Simulation summary

SCAN predicts that a 2D sheet of beta-GaSe (P63/mmc) (1-layer) has a computed band gap of 2.5 eV. In the lab, GaSe (P63/mmc) shows a band gap of 2.3 eV (film, 3 layers, 77 K, scanning tunnelling spectroscopy).
GGA-PBEsol predicts that Si3Ge3N8 (Pm) has a computed band gap of 3.3 eV.
LDA gives the (001) face of bcc Fe (9.9 Å thick) a computed band gap of 0.0 eV. Experiment gives bulk Fe (Im-3m) a band gap of 0 eV (a metal, no gap).
GGA-PBE predicts that Co1 Ni1 Si3 V1 (R3m) has a computed band gap of 0.4 eV.
HSEsol predicts that Ga4 Se3 Te1 (P2/m) has a computed band gap of 1.2 eV.
GGA-PBE predicts that the (001) face of pyrite IrS2 (8.5 Å thick) has a computed band gap of 0.0 eV. Experimentally, IrS2 (orthorhombic, Pnma) has an optical gap of 0.9 eV (polycrystal, p-type).
HSE06 gives the (110) face of O4 Si1 Ti1 (Imm2) (9.7 Å thick) a computed band gap of 2.0 eV.
HSE06@PBE predicts that the (100) face of Ga1 Nb1 O4 (C2/m) (6.0 Å thick) has a computed band gap of 5.7 eV.